Compound; Space group; Case; lab value; Method; Remark; Electron band mass [mₑ]
monoclinic GeSiO4; C2; biaxially strained by +1.6% in the (001) plane; -; GLLB-SC; -; 0.65
HfMoO4; P4/mmm; -; -; GGA-PBEsol; "not the ground state; doubtful: the gap is so narrow that the bands may be inverted"; 1.28
hexagonal CdZnS2; P-6m2; -; -; rVV10; doubtful: the gap is so narrow that the bands may be inverted; 0.14
rhombohedral Pb2HfTiO6; R3m; -; -; GGA-PBE; -; 1.34
orthorhombic Pb2ZrTiO6; Pmm2; -; -; GGA-PBE; doubtful; 1.15
In2O3; C2/m; -; In2O3 (Ia-3): electron mass = 0.3 m_e (density-of-states); r2SCAN+D4; -; 0.19
trigonal GeC4Si3; P3m1; at a pressure of 5 GPa; -; revPBE; -; 0.49
TiSi2O6; C2; +1.6% uniaxial strain along [010], other dimensions held; -; GGA-PBEsol; doubtful; 5.05
2H-WSe2; -; biaxially strained by +0.5% in the (0001) plane; -; GFN1-xTB (tight binding); -; 0.60
monoclinic W2Mo2S3Se5; Pm; biaxially strained by -1.2% in the (001) plane; -; GFN1-xTB (tight binding); -; 0.74
trigonal PbMg2S2Se; P3m1; -; -; GGA-PBE; -; 0.66
SiSbAsO7; P63; -; -; r2SCAN+rVV10; -; 0.49
trigonal Mo2SSe3; P-3m1; +1.5% biaxial strain in (0001), no Poisson relaxation; -; GFN1-xTB (tight binding); doubtful: it relaxed to a cell whose proportions differ from the given one's by over 8%; 0.95
rhombohedral Cu2TaNbO6; R3; at the lattice parameters of Na2TaNbO6; -; GGA-PBE; doubtful; 2.32
monoclinic Ga3SeS2; C2/m; +1.6% biaxial strain in (010), no Poisson relaxation; -; PBE+D3(BJ); -; 0.17
monoclinic InAlN2; Cm; -; -; GGA-PBE; -; 0.17
monoclinic ZrO2; P21/c; -; -; GGA-PBEsol; -; 1.41
anatase HfO2; -; +1% biaxial strain in (001), no Poisson relaxation; -; DFT-LDA; -; 0.59
h-BN; -; biaxially strained by -2% in the (0001) plane; -; GLLB-SC; -; 0.67
tetragonal YTaO4; I4_1md; -; -; GGA-PBE; -; 1.03
orthorhombic Al4B4N7P; Pmm2; -; -; r2SCAN+D3(BJ); -; 0.59
orthorhombic Tl2ClI; Amm2; under uniaxial strain of -4.5% in the [100] direction; -; GGA-PBEsol; -; 0.29
In5BP6; Cm; -; -; GGA-PBEsol; -; 0.08
tetragonal Na2PtH4; I4/mmm; -; -; DFT-LDA; -; 0.51
trigonal BaSr2Ti3O9; P-3m1; -; -; GGA-PBE; -; 0.58
monoclinic KYCd2Cl8; Cm; -; -; GGA-PBE; -; 0.54
orthorhombic In2AlP2Sb; Imm2; -; -; GGA-PBEsol; doubtful: the gap is so narrow that the bands may be inverted; 0.05
rhombohedral Ag2TaNbO6; R-3; -; -; PW91; -; 0.45
orthorhombic BaPbTi2O6; Pmm2; +3% biaxial strain in (100), no Poisson relaxation; -; r²SCAN; doubtful: it relaxed to a cell whose proportions differ from the given one's by over 8%; 0.85
cubic SrTiO3; Pm-3m; -1.5% biaxial strain in the (111) plane; SrTiO3 (Pm-3m): electron mass = 1.8 mₑ (roughly, a density-of-states mass, at light doping, below 9 K, from the electronic specific heat, on Nb-doped single crystals); GGA-PBE; -; 0.55
monoclinic La2ScAlO6; C2/m; at the lattice parameters of La2LuAlO6; -; GGA-PBEsol; -; 1.01
trigonal GaAlBN3; P3m1; -; -; LAK; -; 0.42